CuSiO3 [#12] was studied in r2SCAN+U+rVV10, where its volume equals 13.9 Å³/atom. When CuSiO3 (R-3) is measured, the volume is 15.50 Å³/atom (diffraction).